Simulation summary

At the DFT-PBEsol level, Ba2La2O5 [C2/m] shows a formation energy per atom of -3.1 eV atom⁻¹.
At the DFT-PBEsol level, trigonal In5GaSb6 (indium gallium antimonide) [P3m1] (remark: without LO-TO splitting) shows a highest phonon wavenumber at q = 0 (without LO–TO splitting) of 198 cm-1.
According to DFT (LDA), orthorhombic Be2C3 (beryllium carbide) [Pnnm] has an average volume per atom of 8 Å^3/atom.
At the DFT-r2SCAN level, monoclinic ZrTiPSe2 [P2/m] shows a DOS within ~0.4 eV of EF of 0.372 states/eV per atom.
At the vdW-DF3-opt2 level, trigonal In4Ga2N3As3 [P3m1] shows an average volume per atom of 20 Å^3/atom.
According to DFT-PBEsol, FrAu2CuSe2 [C2/m] (-2% uniaxial strain along [010]) has an average volume per atom of 31 Å^3/atom.
At the DFT-r2SCAN level, rhombohedral Cd5SSe4 [R3m] shows a calculated minimum direct band gap of 1.054 eV.
At the PET-OMat-S (machine-learned potential) level, rhombohedral Ag3AuSe2 (silver gold selenide) [R32] shows a stiffness matrix element C44 of 1.30 GPa and a Poisson's ratio (Hill) of 0.434.
According to MACE-MPA-0 (machine-learned potential), tetragonal MoNb2CN2 [I4/mmm] has a shear modulus (VRH average) of 81.08 GPa, a Hill Young's modulus EH of 221.2 GPa, a stiffness matrix element C11 of 459.0 GPa, a stiffness matrix element C12 of 307.4 GPa, a stiffness matrix element C13 of 170.9 GPa and a stiffness matrix element C33 of 322.6 GPa.
According to DFT-PBEsol, orthorhombic intermetallic MgScCu [Cmcm] (at the lattice parameters of MgScPt) has an intrinsic resistivity at 300 K of 26 micro-ohm cm.
At the DFT-PBEsol level, hexagonal Ca3AlAsO3 [P6_3/mmc] shows a formation energy per atom of -2.3 eV atom⁻¹.
According to optB86b-vdW, PtGe2 [Fm-3m] has an average volume per atom of 18 Å^3/atom. In experiments on PtGe2 (Pnnm), the volume is 17.39 Å³/atom (diffraction).
At the DFT-PBEsol level, tetragonal Y2SiS [I4_1/amd] shows an intrinsic resistivity at 300 K of 32 micro-ohm cm.
According to HSE03, MgRuO4 [P2/c] has an average volume per atom of 11 Å^3/atom.
According to DFT-HSE06, K3Na6As2P [Immm] (+1.5% biaxial strain in the (010) plane) has a distance from potassium to the furthest atom in its first coordination sphere of 3.214 Å and a relative change in the (010) interplanar spacing of -1.098 %.
At the DFT-PBEsol level, monoclinic CaMgCdSb2 (calcium magnesium cadmium antimonide) [Cm] shows an average volume per atom of 28 Å^3/atom.
At the SevenNet-0+D3(BJ) (machine-learned potential) level, rhombohedral InAl6N7 (indium aluminum nitride) [R3m] (+0.5% axial strain in the [0001] direction) shows an average volume per atom of 11 Å^3/atom.
According to DFT-r2SCAN, trigonal GaPbIO6 [P312] (under biaxial strain of +0.5% in the (0001) plane) has an energy relative to the unstrained structure of 0.568 meV atom⁻¹ and a mean in-plane normal stress in the tension-positive convention of 1.304 GPa.
According to DFT (LDA), MnFePt2Ni8 [C2/m] (remark: doubtful: it includes the strain energy of another functional's geometry) has a formation energy per atom of 0.0 eV atom⁻¹.
At the DFT-r2SCAN level, Ge2Si [I-4m2] (+1.5% shear strain between [001] and [110]) shows an energy relative to the unstrained structure of 1.112 meV atom⁻¹ and a τ_shear of 1.103 GPa.
According to WC, MoPt2-type VPt2 [Immm] (under biaxial strain of +1% in the (001) plane) has a DOS within ~0.2 eV of EF of 0.726 states/eV per atom and a mean Fermi velocity ⟨vF⟩ of 4.427 10⁵ m/s.
According to DFT-r2SCAN, tetragonal CsRbK2Se2 (cesium rubidium potassium selenide) [P4mm] has a conduction-band effective mass of 0.30 m_0.
According to optB88-vdW, orthorhombic BaAu2SnSe4 (barium gold tin selenide) [I222] (remark: doubtful: it includes the strain energy of another functional's geometry) has a formation energy per atom of -0.7 eV atom⁻¹.
According to DFT (LDA), rhombohedral YHfN2 (yttrium hafnium nitride) [R-3m] has an average volume per atom of 12 Å^3/atom.
At the DFT-r2SCAN level, SrZnPd2Ga [I-4m2] shows an intrinsic resistivity at 300 K of 15 micro-ohm cm.
According to optPBE-vdW, tetragonal ZrAlSe (zirconium aluminum selenide) [P4/nmm] has an average volume per atom of 20 Å^3/atom.
According to DFT-PBEsol, monoclinic MgAgAlTe3 (magnesium silver aluminum telluride) [Cm] has a K0 of 44 GPa.
According to DFT-PBEsol, tetragonal intermetallic Ti5AgAl4 [P4/mmm] has a formation energy per atom of -0.3 eV atom⁻¹.
According to DFT-r2SCAN, orthorhombic intermetallic NbIrRhPt [Pmmm] has an electron-phonon mass enhancement parameter λ of 0.379 and a mean free path of electrons at 300 K of 7.952 nm.
According to vdW-DF-cx, tetragonal CdHg2Zn2Se5 (cadmium mercury zinc selenide) [I-4m2] (under biaxial strain of +2% in the (001) plane) has an energy relative to the unstrained structure of 2.456 meV atom⁻¹ and a mean in-plane normal stress in the tension-positive convention of 0.755 GPa.
At the optB86b-vdW level, monoclinic RaS2 (radium sulfide) [C2/c] (remark: doubtful) shows a conduction-band effective mass of 0.52 m_0.
At the DFT-r2SCAN level, α-vanadia [Pmmn] (under biaxial strain of +3% in the (100) plane) shows an ε(0) of 16. Experimentally, unstrained V2O5 (Pmmn) has a static permittivity of 13.84.